Simulation summary

At the HSE03 level, Al2AsInP2 [#119] (remark: doubtful) shows an electron effective mass of 0.33 m_e.
At the DFT (PBEsol) level, Ge3HfMn3Sc2 [#38] shows a magnetic moment of 0.69 μB/atom.
At the SCAN0 level, FO3SeY [#11] (+0.75% strain applied along the [100] axis) shows a calculated smallest direct gap of 6.514 eV.
According to r2SCAN meta-GGA, CuNb [#123] (cell parameters taken from NbPt) has a resistivity from phonons at 300 K (in the basal plane) of 16.94 μΩ cm, a resistivity from phonons at 300 K (along c) of 35.38 μΩ cm, an electron-phonon coupling constant λ of 0.871 and an electrons' mean free path at 300 K of 3.351 nm.
According to optB88-vdW, CuInSc [#216] (cell parameters taken from ScZnIn) has a density of states within about 0.2 eV of the Fermi level of 1.238 states/eV per atom and a mean Fermi velocity of 2.610 10⁵ m/s.
According to HISS, P2Pd2Sr [#139] has a density of states within about 0.2 eV of the Fermi level of 0.291 states/eV per atom.
At the r2SCAN meta-GGA level, CaO2Sr [#166] (under biaxial strain of -3% in the (11-20) plane) shows a volume of 14.9 Å³/atom.
According to r2SCAN+rVV10, C2SiTa [#186] has a density of states within about 0.2 eV of the Fermi level of 0.315 states/eV per atom.
At the r2SCAN meta-GGA level, C2CoLu [#38] (remark: doubtful: the differences between the cells may be largely numerical noise or rounding; without LO-TO splitting) shows a highest zone-center phonon of 1331 cm-1.
According to r2SCAN+rVV10, V2Cr3 [I4/mmm] has a volume of 11.9 Å³/atom.
According to BEEF-vdW, BaP2Pt [#10] has a volume of 23.9 Å³/atom.
According to r2SCAN+SOC, CuMg2Sc [#216] has a formation energy of -0.07 eV/atom.
According to DFT (PBEsol), Cd4MgS2Se3 [#160] has a volume of 26.3 Å³/atom.
At the r2SCAN meta-GGA level, NbTa2V3 [#166] shows a density of states within about 0.4 eV of the Fermi level of 1.073 states/eV per atom, a highest zone-centre vibration of the computed cell of 373.8 cm⁻¹ and an energy of mixing from TaV2 and TaNb2 in the Fd-3m structure of 15.45 meV/atom.
In the lab, SiO2 (phase not stated) at ambient pressure shows a band gap of 9.0 eV (indirect). At the HSE06 hybrid DFT level, orthorhombic tridymite (silica) [#20] (external pressure of 3 GPa) shows a calculated band gap of 7.69 eV.
At the N12-SX level, AsAuNa2 [#63] shows a calculated smallest direct gap of 0.690 eV.
At the AM05 level, In4Sb3P [Cm] (-1% uniaxial strain along [001]) shows a calculated band gap of 0.00 eV.
According to DFT (PBEsol), Al3CuNi2 [#123] has a volume of 12.1 Å³/atom.
According to HSE06 hybrid DFT, YGaAl2 [P4/mmm] has an elastic constant C33 of 143.9 GPa, an elastic constant C44 of 57.67 GPa, a Poisson's ratio (Hill average) of 0.195, a longitudinal speed of sound in a polycrystal of 5.755 km/s, a transverse speed of sound in a polycrystal of 3.542 km/s and an elastic Debye temperature of 435.7 K.
According to DFT (PBEsol), Al2As4Ga5Sb3 [#160] (under biaxial strain of -1% in the (10-10) plane) has a volume of 24.9 Å³/atom.
According to DFT (PBEsol), Al4Cu4MoV3 [#107] has a calculated band gap of 0.00 eV.
According to B3LYP, CdPbTe2 [#26] has a calculated smallest direct gap of 2.475 eV.
At the vdW-DF level, Mg3SnTe4 [#123] shows a bulk modulus of 41 GPa.
Experimentally, Pt2Ta (Cmcm) has a volume of 15.90 Å³/atom (diffraction). At the SevenNet-0 (machine-learned potential) level, Pt2Ta [#63] shows a volume of 16.5 Å³/atom.